Simulation summary

r2SCAN run on scheelite-type CaMoO4(001) surface in I4_1/a, 5.7 Å film finished: ionization potential = 7.67 eV
LDA run on monoclinic TaTiVSnS8 in P2/m finished: E_form = -0.99 eV per atom
r2SCAN run on trigonal BaCo2F6(11-20) surface in P-31m, 5.3 Å film finished: surface formation energy = 0.48 J/m²
r2SCAN run on rhombohedral Ir4Sb3AsS4 in R3 finished: atomic volume = 18.1 Å^3/atom
PBEsol run on monoclinic Rb4NiO4 in C2/m, neutral vacant Rb site (Va_Rb) (6-fold site), 36-atom cell finished: DOS within ~0.4 eV of E_F = 0.586 states/eV per atom, near-E_F spin polarization = -87.80 %, M_tot per cell = 9 μ_B, maximum site-projected spin moment = 1.022 μ_B
HSE06 run on monoclinic CaZnAl in C2/m, Cd-on-Zn substitution (Cd_Zn), 1 in 12 finished: substitution energy E_sub = 0.03 eV
PBEsol run on monoclinic MgCd4Se2Te3(010) surface in Cm, 8.9 Å film finished: surface formation energy = 0.29 J/m²
PBEsol run on monoclinic Cu2Ga4P2Se3S in C2 finished: speed of sound (shear waves, polycrystal) = 2.736 km/s, Debye temperature from elastic wave velocities = 332.4 K
MACE-MPA-0 (machine-learned potential) run on tetragonal Ta2Nb in I4/mmm finished: lowest q = 0 optical phonon frequency ν_opt (minus sign if imaginary) = 125.7 cm^-1
r2SCAN run on tetragonal Zr3RuFe2 in P4/mmm, neutral vacant Zr site (Va_Zr) (8-fold site), 24-atom cell finished: DOS within ~0.4 eV of E_F = 0.677 states/eV per atom, near-E_F spin polarization = -16.79 %, M_tot per cell = 10.8 μ_B, maximum site-projected spin moment = 2.350 μ_B
r2SCAN run on monoclinic Pb5Sn2Se7 in C2/m, N-on-Se substitution (N_Se) (site 4 of 4), 1 in 14 finished: substitution energy E_sub = 3.51 eV
r2SCAN run on Zr2Ti2CrN5 in I4mm, (110) surface, 6.6 Å film (remark: not the ground state) finished: workfunction = 2.59 eV
r2SCAN run on tetragonal Cs2MgCl4 in I4/mmm finished: atomic volume = 31.4 Å^3/atom; vs lab value: Cs2MgCl4 (Pnma): volume 34.72 Å³/atom (diffraction)
PBEsol run on rhombohedral Y4SeS2(10-11) surface in R-3m, 16.6 Å film finished: surface formation energy = 1.21 J/m²
HSE06+D3 run on tetragonal PH4Br in P4/nmm, isolated sheet, 2 layers finished: electron affinity χ = 3.03 eV
r2SCAN run on TiNb3CN3 in R3m, (11-20) surface, 6.2 Å film finished: workfunction = 3.50 eV
PET-OMat-S (machine-learned potential) run on tetragonal SrRuSn3(100) surface in I4mm, 9.6 Å film finished: surface formation energy = 0.65 J/m²
SOGGA run on Pd5Ge in C2/m, (110) surface, 8.9 Å film (remark: doubtful: it includes the strain energy of another functional's geometry) finished: surface formation energy = 1.70 J/m²
optB86b-vdW run on Co4PdSe8 in I-4m2, Zn substituting for Co, 1 in 8 (remark: doubtful: it includes the strain energy of another functional's geometry) finished: substitution energy E_sub = 0.67 eV
r2SCAN run on monoclinic Fe4Pt2Pd2Ni in C2/m finished: atomic volume = 13.5 Å^3/atom
r2SCAN run on monoclinic MgCu8In3 in Cm, Zn-on-In substitution (Zn_In) (next to 12 Cu, 1 In and 3 Mg), 1 in 9 finished: DOS within ~0.4 eV of E_F = 0.353 states/eV per atom
r2SCAN run on tetragonal CsK2RhO2 in I4/mmm finished: lattice parameter a = 5.341 Å, c-axis length = 9.901 Å
optB86b-vdW run on In4Ga4As3Sb5 in Cm (remark: doubtful: it includes the strain energy of another functional's geometry) finished: E_form = -0.12 eV per atom
HSE06 run on Hf5TaC6 in C2/m, (010) surface, 14.6 Å film finished: computed E_g = 0.00 eV
PBEsol run on tetragonal BaSrBi in P4/nmm finished: DOS within ~0.4 eV of E_F = 1.104 states/eV per atom
sX-LDA run on CdS in R3m finished: computed widest DOS gap near the Fermi level E_F = 1.754 eV, computed energy gap between occupied and unoccupied states = 1.754 eV; vs lab value: CdS (wurtzite, P63mc): band gap 2.45 eV
PET-OMat-S+D3(BJ) (machine-learned potential) run on InGa3Al3As7 in R3m, neutral In-on-Ga antisite (site 1 of 3), 42-atom cell, from the pure elements finished: defect formation enthalpy ΔH_f = 0.32 eV
PBEsol+D3(BJ) run on AsSeCl in P21/m, sheet, 2 layers finished: cleaving energy = 0.44 J/m²
TM run on monoclinic Al7P5As2 in Cm, neutral P-on-Al antisite (P_Al) (site 2 of 7), 42-atom cell finished: M_tot per cell = 0.000 μ_B, maximum site-projected spin moment = 0.000 μ_B
HSE06 run on Hf2S3, slab cut parallel to the (010) plane, about 11 Å thick, with Se for the outermost S finished: DOS within ~0.2 eV of E_F = 0.289 states/eV per atom
r2SCAN run on orthorhombic TiCoAl(100) surface in Cmcm, 7.7 Å film finished: workfunction = 4.07 eV
PBEsol+DMFT run on monoclinic Ti3Ga2 in C2/m finished: maximum PM-phase persistent d-shell moment = 0.286 μ_B, max. instantaneous d moment = 1.663 μ_B, mass enhancement m*/m = 1.276